Simulation summary

Q: What does r²SCAN+rVV10 give for C₄H₉NaO₇ (P1̄)?
A: The Vzz at the Na nucleus is -0.44 ×10²¹ V/m², the EFG asymmetry parameter η at the Na site is 0.35, the magnitude of e²qQ/h at the Na site is 1.12 MHz and the Na NQR frequency ν_NQR (highest line) is 0.571 MHz.

Task: estimate the r²SCAN+rVV10 shifted to the HSE06 gap result for Cs₃Pb₂Br₃Cl₄ (Immm).
Answer: threshold energy for direct absorption of 1 per micrometer 2.76 eV, calculated absorption onset relative to the band gap 0.00 eV, threshold energy for direct absorption of 10 per micrometer 3.52 eV, α at 589 nm (direct transitions only) 0.00 per μm and maximum theoretical PV efficiency for a 0.5-micrometer-thick absorber (direct absorption only) 7.5 %

Task: estimate the r²SCAN result for Ru₅CuSi₄ (P4/mmm) (remark: metallic, and in good metals electrons carry most of the heat).
Answer: ratio of bulk to shear moduli (K/G) 2.53, longitudinal wave velocity 6.56 km s⁻¹, sound velocity vT (shear mode) 3.34 km s⁻¹, mean sound velocity vm 3.74 km s⁻¹, Debye temperature (ΘD) 481 K and minimum lattice thermal conductivity 1.4 W/m·K

Task: estimate the r²SCAN result for WFeNi₁₄ (P4/mmm).
Answer: net spin moment 0.67 μ_B/atom

Task: estimate the r²SCAN result for Zr₁₂InAl₃ (P4/mmm).
Answer: per-atom electron population of the occupied Zr(4d) states 3.1, DOS-weighted average of E − EF over occupied Zr 4d states -1.51 eV, per-atom electron population of the occupied In(5s) states 1.1, DOS-weighted average of E − EF over occupied In 5s states -6.34 eV, per-atom electron population of the occupied In(5p) states 2.5 and DOS-weighted average of E − EF over occupied In 5p states -2.35 eV

Q: What does r²SCAN give for GdAcV₂O₈ (I4̄m2)?
A: The mean Bader basin volume V_Bader of Gd is 14.7 Å3, the mean Bader basin volume V_Bader of Ac is 20.1 Å3, the mean Bader basin volume V_Bader of V is 7.6 Å3 and the mean Bader basin volume V_Bader of O is 16.3 Å3.

Task: estimate the r²SCAN+SOC result for Na₂SnIr₂S₆ (C2/m).
Answer: r2SCAN gap with SOC 1.96 eV

Task: estimate the r²SCAN result for TlTbW2O8 (C2/c).
Answer: electron DOS mass mde 3.9 m_e, conduction-band effective DOS at 300 K 1.9e+20 cm^-3, energy of the next conduction band above the lowest one 0.22 eV, hole mass 1.5 m_e, density-of-states mass md* for holes 1.5 m_e and effective density of states in the valence band at 300 K 4.4e+19 cm^-3

Q: What does r²SCAN give for YCr₆Si₆ (Amm2)?
A: The maximum sphere-projected spin moment is 2.11 Bohr magnetons.

Measurements on CH3KO4S (P21/c) find a volume of 11.65 Å³/atom (130 K, diffraction).
Task: estimate the r²SCAN+rVV10 result for CH₃KO₄S (P2₁/c).
Answer: V/N 11.3 Å³ per atom

Task: estimate the r²SCAN+rVV10 shifted to the HSE06 gap result for Na₃PmTb₂Te₆ (C2/m) (remark: 4f levels left out).
Answer: calculated absorption onset relative to the band gap 1.05 eV, threshold energy for direct absorption of 10 per micrometer 2.86 eV, α at 589 nm (direct transitions only) 0.00 per μm and maximum theoretical PV efficiency for a 0.5-micrometer-thick absorber (direct absorption only) 4.4 %

Task: estimate the r²SCAN result for Cu₅Au (P4/mmm).
Answer: NN Cu–Cu separation 2.49 Å and NN Au–Au separation 2.70 Å

Q: What does r²SCAN give for NbV₄W (F4̄3m)?
A: The density of states at the Fermi level is 0.26 per eV per atom.

Q: What does r²SCAN give for La3Cu2Sn7 (Cmmm)?
A: The CIELAB lightness is 80, the colour parameter a* is 2, the color parameter b* is 1 and the C*ab is 2.

Q: What does r²SCAN+U give for CuMgP₂O₇ (P1̄)?
A: The maximum sphere-projected spin moment is 0.75 Bohr magnetons.

Q: What does r²SCAN give for Cs₂CaSn₂S₄ (C2/m)?
A: The r2SCAN band gap without spin-orbit coupling is 1.28 eV.

Task: estimate the r²SCAN+U result for Mg₂TaWO₆ (R3).
Answer: E_f -2.75 eV per atom

Q: What does r²SCAN give for MgPt₅Zn₂ (I4/mmm)?
A: The 11 component of the elastic stiffness tensor in Voigt notation is 277 GPa, the 12 component of the elastic stiffness tensor in Voigt notation is 147 GPa, the 13 component of the elastic stiffness tensor in Voigt notation is 176 GPa, the 33 component of the elastic stiffness tensor in Voigt notation is 238 GPa, the 44 component of the elastic stiffness tensor in Voigt notation is 93.2 GPa and the 66 component of the elastic stiffness tensor in Voigt notation is 87.6 GPa.

Task: estimate the r²SCAN result for GeNb2O6 (R3).
Answer: per-atom electron population of the occupied O(2p) states 4.8 and occupied O 2p band centre relative to the VBM -3.16 eV

Task: estimate the r²SCAN result for LaSc4Pd5 (P4/mmm).
Answer: hyperbolic bandwidth 0.00 eV and mean ε2 over 800–2500 nm (interband only, no Drude term) 32

Q: What does r²SCAN give for Zr₃Ni₄Bi₂Sb₂ (I4̄2m)?
A: The E_f is -0.60 eV per atom.

Q: What does r²SCAN give for Ca4GaAl3 (Pmm2)?
A: The bare Drude plasma energy is 4.14 eV, the minimum unscreened plasma energy over polarizations is 2.30 eV, the lowest plasmon energy is 11.90 eV, the plasmonic quality factor −ε1/ε2 at 633 nm is 0.51, the solar absorptivity of the opaque material is 39 % and the daylight transmission at 10 nm thickness is 35 %.

Task: estimate the r²SCAN result for NiNb4C2S4 (P2/m).
Answer: net spin moment 0.00 μ_B/atom

Q: What does r²SCAN give for Gd₆Co₂Ga (Immm)?
A: The gadolinium 5d density of states at the Fermi energy per eV per gadolinium atom is 0.51, the gadolinium 4f density of states at the Fermi energy per eV per gadolinium atom is 0.020, the cobalt 3d density of states at the Fermi energy per eV per cobalt atom is 0.33, the gallium 4s density of states at the Fermi energy per eV per gallium atom is 0.018 and the gallium 4p density of states at the Fermi energy per eV per gallium atom is 0.39.